Simulation summary

crystal & symmetry & case & method & remark & result & observed \\
\hline
CdI2-type iron(II) bromide & - & - & rev-vdW-DF2 & - & total magnetic moment per atom 1.33 μB/atom & saturation moment per atom 1.416 μB (in a saturating field, 4.2 K, magnetization above the metamagnetic transition at 3.15 T) \\
TaNbWC$_3$ & P3m1 & (0001)-plane biaxial strain: -1% & PBE & - & near-Fermi-level density of states (DOS, window half-width ≈ 0.2 eV) 0.403 states/eV per atom; E$_{strained}$ − E$_{unstrained}$ 4.074 meV per atom; mean in-plane stress (negative in compression) -5.811 GPa & - \\
ordered In$_{0.5}$Ga$_{0.5}$Sb & P3m1 & - & SevenNet-l3i5 (machine-learned potential) & - & mean atomic volume 33.4 Å³ per atom & - \\
ordered MgS$_{0.5}$Se$_{0.5}$ & F-43m & - & PBE & - & energy relative to the P-4m2 ordering 2.279 meV per atom & - \\
MnFe$_2$PtCo$_8$ & Pmm2 & - & r²SCAN & - & near-Fermi-level density of states (DOS, window half-width ≈ 0.4 eV) 0.729 states/eV per atom; near-E$_F$ spin polarization -55.50 %; maximum spin magnetic moment on a single atom 3.232 Bohr magnetons & - \\
WTiO4 & Cmmm & at 4 GPa & PBEsol & - & longest W bond length in the first coordination shell 2.007 angstrom; volume change -1.493 % & - \\
Pb$_2$Si$_3$CGe$_4$ & R3m & 4.5 GPa & PBEsol & - & unit-cell parameter a 3.834 angstrom; unit cell dimension c 49.44 angstrom; crystal density 6.340 g/cm3; avg. NN distance r$_{NN}$ 2.288 angstrom; shortest bond length from Ge to its first coordination sphere 2.329 angstrom; longest Ge bond length in the first coordination shell 2.593 angstrom & - \\
NiPS3 & C2/m & +3% uniaxial strain along [100] & r²SCAN & not the ground state & total magnetic moment per atom 0.40 μB/atom & - \\